First-principles data

ScInGa4Al6N12 [P1]; LDA; effective mass of electrons: 0.28 m₀
TiSiC2 [P6_3mc, No. 186]; LDA; effective mass of electrons: 0.35 m₀
In2AlGaS6 [R3, No. 146]; GGA-PBE; effective mass of electrons: 0.11 m₀
InGa5P3As3 [P31m, No. 157]; GGA-PBE; effective mass of electrons: 0.05 m₀
Hf2Sn2TeS3Se4 [P1, No. 1]; GGA-PBE; effective mass of electrons: 0.61 m₀
Al2SeS [P63mc], sheet, 3 layers; PBE+D3(BJ); effective mass of electrons: 0.50 m₀
BaSrTa2N2O4 [I-42m, No. 121]; GGA-PBEsol; effective mass of electrons: 0.36 m₀
indium oxide bromide [Pmmn, No. 59]; r2SCAN+rVV10; effective mass of electrons: 0.28 m₀
Cd4Te3Se [P-43m, No. 215]; GGA-PBE; effective mass of electrons: 0.05 m₀
r-BN [R3m], sheet, 1 layer; LDA; effective mass of electrons: 0.92 m₀
ZnGeHfSnO6 [R3, No. 146]; r²SCAN; effective mass of electrons: 0.62 m₀
CdAlGaSe4 [I-4]; PBEsol+D3; effective mass of electrons: 0.15 m₀
Mg4Si3GeN8 [P1]; mBJ; effective mass of electrons: 0.37 m₀
PbHgTe2 [R3m, No. 160], nanosheet, thickness of 3 layers; SCAN (remark: doubtful: the gap is so narrow that the bands may be inverted); effective mass of electrons: 0.04 m₀
beta-GaS [P63/mmc]; PBE+D3(BJ); effective mass of electrons: 0.59 m₀
Ga2AlPAs2 [P3m1, No. 156]; GGA-PBE; effective mass of electrons: 0.09 m₀
NbSeSBr2 [C2/m, No. 12], nanosheet, 1L; r2SCAN+D3(BJ); effective mass of electrons: 0.85 m₀
rhombohedral indium(II) selenide; r2SCAN+D3(BJ); effective mass of electrons: 0.12 m₀; vs measured: electron mass = 0.138 m_e (gamma polytype, rhombohedral, in the basal plane, cyclotron mass measurement)
HfZrSe4 [P2/c, No. 13], nanosheet, thickness of 2 layers; rev-vdW-DF2 (remark: doubtful); effective mass of electrons: 0.34 m₀
Ge3Sb2Se3Te3 [Cm, No. 8]; LDA; effective mass of electrons: 0.18 m₀
Zn6Te2SSe3 [C2, No. 5]; PBE+D3; effective mass of electrons: 0.10 m₀
SnC2Si9 [P3, No. 143]; LDA; effective mass of electrons: 0.29 m₀
Sr2Al3InS8 [Pm, No. 6]; WC (remark: doubtful); effective mass of electrons: 1.20 m₀
Cu3TaTeSe3 [R3m, No. 160]; GGA-PBEsol; effective mass of electrons: 1.03 m₀
Lu2TaNbO8 [I-4m2]; r²SCAN; effective mass of electrons: 1.05 m₀
AlIn3Ga4O12 [P-3m1, No. 164]; GGA-PBE; effective mass of electrons: 0.21 m₀
GaAlSbAs [I2_12_12_1, No. 24]; PBEsol+D3(BJ); effective mass of electrons: 0.04 m₀
indium(II) telluride [P6_3/mmc, No. 194]; PBE+D3(BJ) (remark: doubtful: the gap is so narrow that the bands may be inverted); effective mass of electrons: 0.25 m₀; vs measured: InTe (tetragonal, I4/mcm): electron mass = 0.09 m_e
ScIn3AlGaN6 [Cm, No. 8]; GGA-PBE; effective mass of electrons: 0.15 m₀
YScAlN3 [C2/c, No. 15]; GGA-PBE; effective mass of electrons: 0.32 m₀
SnGe2SiO8 [Pm, No. 6]; GGA-PBEsol; effective mass of electrons: 0.25 m₀
PbCdSe2 [R-3m, No. 166]; GLLB-SC; effective mass of electrons: 0.21 m₀